Simulation summary

| crystal | symmetry | system | theory | remark | bulk modulus [GPa] | measured |
|---|---|---|---|---|---|---|
| Ga₂Au | No. 164 | - | DFT-r2SCAN | - | 70 | - |
| Fe | No. 225 | - | DFT-PBE | doubtful | 284 | Fe (Im-3m): bulk modulus 170 GPa (isothermal) |
| Ni₂Co₂Zr₃Si₅ | No. 25 | - | MACE-MPA-0 (machine-learned potential) | - | 146 | - |
| 2H-GaAs | - | - | DFT-r2SCAN | - | 74 | GaAs (F-43m): bulk modulus 74.8 GPa (single crystal, 300 K, from single-crystal elastic constants) |
| ZrVCN | No. 160 | - | PET-OMAD-S (machine-learned potential) | - | 253 | - |
| MgGe₂O₄ | No. 74 | - | MACE-MPA-0 (machine-learned potential) | - | 104 | - |
| NiAs-type AlP | P63/mmc | - | PBE+D3(BJ) | - | 112 | AlP (F-43m): bulk modulus 95 GPa |
| Al₂GaP₃ | No. 156 | - | GFN1-xTB (tight binding) | - | 66 | - |
| Ni₃Pd | No. 12 | - | MEAM (force field) | - | 187 | - |
| CdPd | No. 187 | - | revPBE | - | 90 | - |
| Cd3ZnSe4 | Pm | - | PET-OMAD-S (machine-learned potential) | - | 53 | - |
| GeSi₃ | No. 115 | - | DFT-PBEsol | - | 88 | - |
| pyrite-type PdSe₂ | - | - | PET-OMat-S (machine-learned potential) | - | 77 | - |
| Hf₂PbSiO₈ | No. 3 | - | CHGNet 0.3.0 (machine-learned potential) | - | 204 | - |
| SiGe | No. 194 | - | DFT (LDA) | - | 85 | - |
| δ-TiN | - | - | DFT-PBEsol | - | 302 | bulk modulus 292 GPa |
| ReSSe | No. 187 | - | PBE+D3(BJ) | - | 36 | - |
| TiZn | No. 221 | fixed ZnLi cell | DFT-PBEsol | - | 170 | - |
| AlCo | No. 198 | - | DFT-PBEsol | - | 179 | AlCo (CsCl type, Pm-3m): bulk modulus 162 GPa |
| GaInB₂N₄ | No. 160 | - | PET-OMAD-S (machine-learned potential) | - | 214 | - |
| Gd₂O₃ | No. 115 | - | DFT-PBEsol | - | 112 | Gd2O3 (Ia-3): bulk modulus 134 GPa (powder, equation of state) |
| AlInO₃ | No. 74 | - | DFT-PBEsol | - | 197 | - |
| HfZrCrN₃ | No. 107 | - | MACE-MPA-0 (machine-learned potential) | - | 241 | - |
| Ni₆FeMn | No. 25 | - | MACE-MPA-0 (machine-learned potential) | - | 185 | - |